Computed values

La₉Rh₂Si₂P₇ (No. 139) by r2SCAN meta-GGA → enthalpy of formation -1.6 eV per atom
K2CdTe2 (Ibam) by DFT (PBE) → enthalpy of formation -0.9 eV per atom
MnFeO₃(OH) (No. 4) by r2SCAN+U → enthalpy of formation -1.6 eV per atom
La₂CoMnO₆ (lanthanum cobalt manganite) (No. 12) by r2SCAN+U → enthalpy of formation -2.8 eV per atom
LiMgNbVO₄ (No. 62) by r2SCAN meta-GGA → enthalpy of formation -2.6 eV per atom
W₂Te₃Se (No. 31), ISPIN = 1 by r2SCAN+rVV10 → enthalpy of formation -0.2 eV per atom
RhAs₂ (rhodium diarsenide) (No. 205) by r2SCAN meta-GGA → enthalpy of formation -0.4 eV per atom
SrReO₃ (No. 62) by r2SCAN meta-GGA → enthalpy of formation -2.2 eV per atom
LiTlSe₂ (No. 122) by r2SCAN meta-GGA → enthalpy of formation -0.7 eV per atom
BaCuF₄ (No. 36) by DFT (PBE) → enthalpy of formation -2.7 eV per atom
Ni₃Sb₄O₆F₆ (No. 217) by DFT (PBE) → enthalpy of formation -1.5 eV per atom
ScPtSi (Pnma) by DFT (PBE) → enthalpy of formation -1.2 eV per atom
CaAl₂Se₄ (No. 82) by r2SCAN+rVV10 → enthalpy of formation -1.4 eV per atom
YWN₃ (No. 161) by r2SCAN meta-GGA → enthalpy of formation -1.2 eV per atom
Ni2O3 (Ia-3) by r2SCAN+U → enthalpy of formation -0.9 eV per atom [experimental value: Ni2O3 (phase not stated): formation enthalpy -490 kJ/mol (298 K)]
LiCuS (F-43m) by HSEsol → enthalpy of formation -0.9 eV per atom
Rb₃KNa₂P₂ (No. 156) by r2SCAN+rVV10 → enthalpy of formation -0.4 eV per atom
anorpiment (arsenic trisulfide) by r2SCAN+D4 → enthalpy of formation -0.2 eV per atom [experimental value: As2S3 (P21/c): formation enthalpy -92 kJ/mol (with the value derived for the crystal, at 298 K, by fluorine combustion calorimetry)]
RbYbI3 (Pnma) by DFT (PBE) → enthalpy of formation -1.5 eV per atom
Li₄Ni₃Mn₃O₁₀ (No. 2) by r2SCAN+rVV10 → enthalpy of formation -1.9 eV per atom
Ni₇O₈ (No. 12) by r2SCAN+U → enthalpy of formation -1.1 eV per atom
Cs2Li3I5 (Immm) by r2SCAN+rVV10 → enthalpy of formation -1.5 eV per atom
Tl2HgTe2 (Ibam) by r2SCAN+rVV10 → enthalpy of formation -0.2 eV per atom
NbAs (niobium arsenide) (No. 109) by r2SCAN meta-GGA → enthalpy of formation -0.8 eV per atom